Formula  Symmetry  Case  Functional  Remark  Highest optical phonon frequency at Γ [cm⁻¹]  lab value
HfSiC$_2$  P6$_3$mc  -  PBE  without LO-TO splitting  799  -
lanthanum iron aluminum oxide (La$_3$FeAl$_2$O$_9$)  P4/mmm  -  MACE-MPA-0 (machine-learned potential)  without LO-TO splitting  655  -
SnTa2CGe2  I-4m2  -  PET-OMat-S (machine-learned potential)  without LO-TO splitting  643  -
tantalum niobium nitride (Ta$_2$NbN$_3$)  P-6  -  PBEsol  without LO-TO splitting  687  -
Ti  P6/mmm  +1% biaxial strain in the (10-10) plane  PBE  without LO-TO splitting  214  -
Zn2SeS  P-4m2  +2% biaxial strain in the (001) plane, other dimensions held  PBEsol  without LO-TO splitting  268  -
Au2Ag2SnSb  Pmm2  -  MACE-MPA-0 (machine-learned potential)  without LO-TO splitting  139  -
B1 germanium carbide  -  (001) plane strained biaxially by -3%  LDA  without LO-TO splitting  359  -
bismuth niobium iodide (BiNbI$_8$)  C2/m  -  PBE+D3(BJ)  without LO-TO splitting  216  -
hexagonal close-packed manganese metal  -  -  PBE  without LO-TO splitting  136  -
PdS2  Pa-3  on the lattice of PdSe2  PET-MAD-S 1.6 (machine-learned potential)  without LO-TO splitting  435  PdS2 (Pbca): highest zone-centre phonon 482 cm⁻¹ (film, 10 nm, polarized Raman)
InGa2P2As  P3m1  at 2 GPa  r2SCAN  without LO-TO splitting  370  -
cerium zirconium oxide (Ce$_3$ZrO$_8$)  C2/m  -  MACE-MPA-0+D3(BJ) (machine-learned potential)  without LO-TO splitting  561  -
B1 rubidium chloride  -  -  r2SCAN  without LO-TO splitting  120  RbCl (Fm-3m): highest zone-centre phonon 118 cm⁻¹ (film, far-infrared transmission)
Ta$_3$Co$_3$Ge$_2$Si  P-6  -  SevenNet-l3i5 (machine-learned potential)  without LO-TO splitting  381  -
wurtzite boron nitride  -  (0001) plane strained biaxially by +2.4%  PET-OMAD-S (machine-learned potential)  without LO-TO splitting  1080  unstrained BN (hexagonal layered (h-BN), P63/mmc): highest zone-centre phonon 1365 cm⁻¹ (powder, Raman spectroscopy)